Computed values

## A15 Nb3Si [Pm-3n]
r2SCAN results
magnetic moment: 0.00 μB per atom

## EuPd2AuSb [#129]
r2SCAN results
bulk modulus B: 89 GPa

## NiF3 [C2/m]
r2SCAN+U results
maximum local moment m_max: 1.63 μB
net magnetization: 0.19 T
energy change from FM to the most stable non-FM ordering: 7.3 meV per magnetic atom

## Sc3Co4Si4 [#71], non-spin-polarized
r2SCAN results
cell volume per atom: 13.8 Å^3/atom

## KPdCl3 [#62]
r2SCAN results
magnetic moment: 0.00 μB per atom

## Ag2CdSiS4 [Pmn21]
HSE06 results
calculated Eg (direct): 2.21 eV
crystallographic density Dx: 4.47 g/cm³
E_hull (compound itself excluded from the hull): -16 meV per atom
experiment: band gap = 2.56 eV (powder, diffuse reflectance)

## K9Rh2O9 [#1]
r2SCAN results
E_form: -1.27 eV/atom

## CoBeSi [#44]
r2SCAN results
modulus of rigidity: 128 GPa
Young's modulus: 315 GPa